Simulation summary

TiZrSi₂, (100)-oriented slab, about 8 Å thick (on the ordered crystal's own axes), with Ta for the outermost Ti; r2SCAN; computed band gap E_g: 0.00 eV
ZnMg₃Ge₂Si₂N₈ (#1); GLLB-SC; computed band gap E_g: 4.83 eV
orthorhombic germanium(II) selenide, 2D sheet, 2 layers; rev-vdW-DF2; computed band gap E_g: 1.00 eV [experiment: GeSe (Pnma): band gap = 1.26 eV (nanostructure, 4 layers, diffuse reflectance)]
AlGaSb₂(010) slab (#26), 22.7 Å film; HSE06@PBE; computed band gap E_g: 1.06 eV
Cd₂SSe(112̄0) slab (#166), 6.0 Å film; PW91; computed band gap E_g: 0.00 eV
Sn2SiGeO8 (P1); HSE06@PBE; computed band gap E_g: 4.28 eV
SnSiO₄(100) slab (#31), 5.9 Å film; PBE0@PBE; computed band gap E_g: 3.86 eV
In₃P₂As(112̄0) slab (#156), 8.5 Å film; HSE06@PBE; computed band gap E_g: 1.62 eV
Sb₄Se₅S (#31); PBE+D3(BJ); computed band gap E_g: 0.82 eV
ZrHf₃N₄(100) slab (#44), 4.8 Å film; PBE; computed band gap E_g: 0.00 eV
gallium monotelluride, 2D sheet; r2SCAN; computed band gap E_g: 1.79 eV
hafnium titanate(001) slab (#12), 14.5 Å film; rev-vdW-DF2; computed band gap E_g: 2.92 eV [experiment: HfTiO4 (orthorhombic, Pbcn): optical gap = 3.42 eV (nanostructure, nanocrystalline sputtered film, allowed indirect transition, optical transmission)]
Sc₂InBN₄ (#8); PBEsol; computed band gap E_g: 0.88 eV
tantalum monoarsenide(110) slab (#109), 6.1 Å film; PW91; computed band gap E_g: 0.00 eV
ZnNaP(100) slab (#129), 6.0 Å film; PBEsol; computed band gap E_g: 0.46 eV
Sn₂ZrHfPb₄O₁₂ (#38); HSEsol; computed band gap E_g: 3.37 eV
quartz-type germanium oxide; optB86b-vdW; computed band gap E_g: 3.05 eV [experiment: band gap = 6.6 eV (hexagonal, quartz type)]
tetragonal Ni₂BaAs₂; PBE; computed band gap E_g: 0.00 eV [experiment: band gap = 0 eV (metallic, no gap)]
alpha-thorium(IV) silicate; r²SCANh; computed band gap E_g: 6.66 eV
ReTiSi(101̄0) slab (#189), 7.8 Å film; PBEsol; computed band gap E_g: 0.00 eV
InAl2GaO6 (R3); PBE; computed band gap E_g: 3.36 eV
In₂AsSb (#156); PBEsol0; computed band gap E_g: 0.69 eV [experiment: InAs0.50Sb0.50 (alloy, zinc blende, F-43m): band gap = 0.11 eV (film, 5 K, magneto-infrared transmission)]
GaCa₄LiAs₄(010) slab (#8), 6.4 Å film; HSE06@PBE; computed band gap E_g: 0.95 eV
HfIn₄GeSi₂O₁₄ (#8); r2SCAN; computed band gap E_g: 3.11 eV
zinc-blende CdSe (F-43m); r2SCAN; computed band gap E_g: 1.02 eV [experiment: band gap = 1.7 eV (sphalerite, 300 K, direct)]
ZrOSe (#198); PBEsol; computed band gap E_g: 1.88 eV
Sn2S3Se, sheet; HSE06; computed band gap E_g: 1.67 eV
2H-WSSe, 2D sheet, 1 layer; LDA; computed band gap E_g: 1.72 eV [experiment: WSSe (P3m1): optical gap = 1.9 eV (film, 1 layer, 0 K, photoluminescence)]
antifluorite dimagnesium stannide (#225); PBEsol; computed band gap E_g: 0.00 eV [experiment: band gap = 0.36 eV (indirect)]
GaInN₂ (#8); PBE; computed band gap E_g: 0.51 eV [experiment: In0.5Ga0.5N (alloy, wurtzite, P63mc): band gap = 1.75 eV (film, 295 K, optical absorption)]
GeBi₂Te₄ (#166), 2D sheet, 2 layers; LDA; computed band gap E_g: 0.64 eV [experiment: bulk GeBi2Te4 (R-3m): band gap = 0.2 eV (0 K)]
Mo₂WTa₂ (#12); PBEsol; computed band gap E_g: 0.00 eV